Al$_{15}$NbTa$_{2}$Zr$_{2}$ [P4/mmm, tetragonal] was studied in GGA-PBEsol, where its magnetic moment per atom equals 0.00 Bohr magnetons per atom.
B$_{4}$HfInMg$_{2}$ [P-6m2, hexagonal] was studied in r²SCAN, where its magnetic moment per atom equals 0.00 Bohr magnetons per atom.
CdFSbSr [P4/nmm, tetragonal] was studied in r²SCAN+rVV10, where its magnetic moment per atom equals 0.00 Bohr magnetons per atom.
Within r²SCAN, Be$_{2}$PtTi$_{2}$ [P4/mbm, tetragonal] is found to have a magnetic moment per atom of 0.00 Bohr magnetons per atom.
Within r²SCAN+rVV10, In2TeO6 [P321] is found to have a magnetic moment per atom of 0.00 Bohr magnetons per atom.
lithium metahafnate (Li$_{2}$HfO$_{3}$) [C2/c, monoclinic] was studied in r²SCAN, where its magnetic moment per atom equals 0.00 Bohr magnetons per atom.
BeGeN$_{2}$ [Pmc2$_{1}$, orthorhombic] was studied in r²SCAN, where its magnetic moment per atom equals 0.00 Bohr magnetons per atom.
As$_{2}$InY$_{2}$ [P4/nmm, tetragonal] was studied in r²SCAN, where its magnetic moment per atom equals 0.00 Bohr magnetons per atom.
Hf$_{3}$Os$_{2}$Zr$_{3}$ [P4/mmm, tetragonal] was studied in r²SCAN, where its magnetic moment per atom equals 0.00 Bohr magnetons per atom.
ThCuSn [P63/mmc] was studied in r²SCAN+rVV10 (remark: the magnetic order is undecided), where its magnetic moment per atom equals 0.13 Bohr magnetons per atom.
Measurements on Ni0.75Pd0.25 (alloy, Fm-3m) find a saturation moment per atom of 0.59 μB. Within r²SCAN, Ni$_{3}$Pd [I4/mmm, tetragonal] is found to have a magnetic moment per atom of 0.67 Bohr magnetons per atom.
Within r²SCAN, RuZr$_{3}$ [P4/mmm, tetragonal] is found to have a magnetic moment per atom of 0.00 Bohr magnetons per atom.
BeNbO$_{4}$Rb [P31c, trigonal] was studied in r²SCAN, where its magnetic moment per atom equals 0.00 Bohr magnetons per atom.
Ga$_{2}$Ni$_{5}$Zn [Cmmm, orthorhombic] was studied in r²SCAN, where its magnetic moment per atom equals 0.00 Bohr magnetons per atom.
Co$_{2}$ScZr [Fm-3m, cubic] was studied in r²SCAN, where its magnetic moment per atom equals 0.30 Bohr magnetons per atom.
epsilon-Hf$_{3}$N$_{2}$ was studied in r²SCAN+rVV10, where its magnetic moment per atom equals 0.00 Bohr magnetons per atom.
Co$_{3}$Fe$_{2}$Mn$_{7}$Ni$_{6}$ [P4/mmm, tetragonal] was studied in r²SCAN, where its magnetic moment per atom equals 2.40 Bohr magnetons per atom.
Within r²SCAN, NTa$_{3}$ [C2/m, monoclinic] is found to have a magnetic moment per atom of 0.00 Bohr magnetons per atom.
BeGe$_{2}$Hf$_{3}$V$_{3}$ [P-62m, hexagonal] was studied in GGA-PBEsol, where its magnetic moment per atom equals 0.00 Bohr magnetons per atom.
tetragonal perovskite strontium tantalum oxynitride was studied in r²SCAN, where its magnetic moment per atom equals 0.00 Bohr magnetons per atom.
delta-molybdenum mononitride [P6$_{3}$mc, hexagonal] was studied in HSE, where its magnetic moment per atom equals 0.00 Bohr magnetons per atom.
Within r²SCAN, PdHf3O8 [P1] is found to have a magnetic moment per atom of 0.00 Bohr magnetons per atom.
PSc$_{3}$ [Pnma, orthorhombic] was studied in r²SCAN, where its magnetic moment per atom equals 0.00 Bohr magnetons per atom.
hafnium monosilicide (HfSi) [Cmcm, orthorhombic] was studied in r²SCAN, where its magnetic moment per atom equals 0.00 Bohr magnetons per atom.